{"formula": "AlRhNi2", "sg": "P4/mmm", "case": "on the lattice of Pt2RhAl", "xc": "HISS", "theoretical band-gap energy [eV]": 0.00}
{"formula": "SnHf2SSe5", "sg": "P3m1", "case": "+1.6% uniaxial strain along [11-20]", "xc": "RS-DDH", "theoretical band-gap energy [eV]": 1.08}
{"formula": "PbCu2O3", "sg": "Cmmm", "case": "on the lattice of BaCu2O3", "xc": "r²SCAN", "theoretical band-gap energy [eV]": 0.00}
{"formula": "monoclinic scandium(III) oxide", "case": "-0.75% uniaxial strain along [001]", "xc": "LDA", "theoretical band-gap energy [eV]": 3.44, "lab value": "unstrained Sc2O3 (cubic, Ia-3): band gap = 6.0 eV"}
{"formula": "Zn5Co", "sg": "R32", "xc": "PBEsol", "theoretical band-gap energy [eV]": 0.00}
{"formula": "zinc telluride", "sg": "P6_3mc", "case": "at 1 GPa", "xc": "evGW0@r2SCAN", "theoretical band-gap energy [eV]": 2.65, "lab value": "ZnTe (phase not stated) at ambient pressure: band gap = 2.26 eV (300 K, direct; zincblende and wurtzite not distinguished)"}
{"formula": "MgSr2SbAs", "sg": "Cmc2_1", "xc": "DD-r2SCANH", "theoretical band-gap energy [eV]": 1.81}
{"formula": "ScBiS3", "sg": "R3c", "case": "-1.6% uniaxial strain along [1-100]", "xc": "HSE06", "theoretical band-gap energy [eV]": 2.40}
{"formula": "AuCuY2", "sg": "Fm-3m", "xc": "PBEsol", "theoretical band-gap energy [eV]": 0.00}
{"formula": "tricalcium divanadate", "sg": "C2/m", "xc": "HSE06", "theoretical band-gap energy [eV]": 5.17, "lab value": "Ca3V2O8 (R3c): optical gap = 3.55 eV (powder, UV-vis diffuse reflectance onset)"}
{"formula": "GaTi6Sb", "sg": "Pm-3", "xc": "HSE06", "theoretical band-gap energy [eV]": 0.00}
{"formula": "magnesium orthogermanate", "sg": "Fd-3m", "xc": "PBEsol+D3(BJ)", "theoretical band-gap energy [eV]": 3.38, "lab value": "Mg2GeO4 (spinel, Fd-3m): optical gap = 5.1 eV (film, spectroscopic ellipsometry)"}
{"formula": "Ga5In3Se5S3", "sg": "P3m1", "case": "+1.5% biaxial strain in the (0001) plane", "xc": "B1WC", "theoretical band-gap energy [eV]": 1.26}
{"formula": "cubic zinc(II) sulfide", "case": "-2% biaxial strain in the (110) plane", "xc": "DD-PBE0", "theoretical band-gap energy [eV]": 3.40, "lab value": "unstrained ZnS (sphalerite, F-43m): band gap = 3.6 eV"}
{"formula": "Sn2Si3Ge5", "sg": "R3m", "xc": "HSE06", "theoretical band-gap energy [eV]": 0.28}
{"formula": "InAuHf", "sg": "F-43m", "case": "+1% biaxial strain in the (001) plane", "xc": "PBE0", "theoretical band-gap energy [eV]": 1.16}
{"formula": "WRuIr2", "sg": "Ama2", "xc": "r²SCAN", "theoretical band-gap energy [eV]": 0.00}
{"formula": "brownmillerite In2Sr2O5", "case": "+1.6% uniaxial strain along [100]", "xc": "HSE06", "theoretical band-gap energy [eV]": 2.26}
{"formula": "Y2PtSi", "sg": "Amm2", "xc": "HSE06", "theoretical band-gap energy [eV]": 0.00}
{"formula": "Sn2C", "sg": "Fm-3m", "xc": "r²SCAN", "theoretical band-gap energy [eV]": 0.00}
{"formula": "AgBS2", "sg": "C2/m", "xc": "TM", "theoretical band-gap energy [eV]": 0.00}
{"formula": "montroydite (mercury oxide)", "case": "-1% biaxial strain in the (001) plane", "xc": "HSE06+D3", "theoretical band-gap energy [eV]": 2.60, "lab value": "unstrained HgO (Pnma): band gap = 2.19 eV (powder, photoconductivity)"}
{"formula": "SnHfSSe3", "sg": "P3m1", "case": "at 1.5 GPa", "xc": "HSE06", "theoretical band-gap energy [eV]": 1.18}
{"formula": "NiWB", "sg": "Cmcm", "case": "on the lattice of TaNiB", "xc": "r²SCAN", "theoretical band-gap energy [eV]": 0.00}
{"formula": "Al2Ga3N2As3", "sg": "I-4m2", "xc": "HSEsol", "theoretical band-gap energy [eV]": 0.00}
{"formula": "Cu2TlCsBr3Cl", "sg": "P1", "case": "+2.4% biaxial strain in the (001) plane", "xc": "r²SCAN", "theoretical band-gap energy [eV]": 2.81}
{"formula": "PtLi2Cs2O4", "sg": "C2/m", "xc": "HISS", "theoretical band-gap energy [eV]": 3.24}
{"formula": "CsKS", "sg": "R-3m", "case": "on the lattice of CsRbS", "xc": "HSE06", "theoretical band-gap energy [eV]": 2.86}
{"formula": "MgS", "sg": "P63mc", "case": "at 10 GPa", "xc": "r2SCAN+D3(BJ)", "theoretical band-gap energy [eV]": 4.27}
{"formula": "TiHf2CN2", "sg": "I4mm", "case": "on the lattice of TiNb2CN2", "xc": "LDA", "theoretical band-gap energy [eV]": 0.00}
{"formula": "BaPbW2O8", "sg": "I-4m2", "xc": "DSH", "theoretical band-gap energy [eV]": 7.26}
{"formula": "Ir4Ni", "sg": "R-3m", "xc": "PBEsol+DMFT", "theoretical band-gap energy [eV]": 0.00}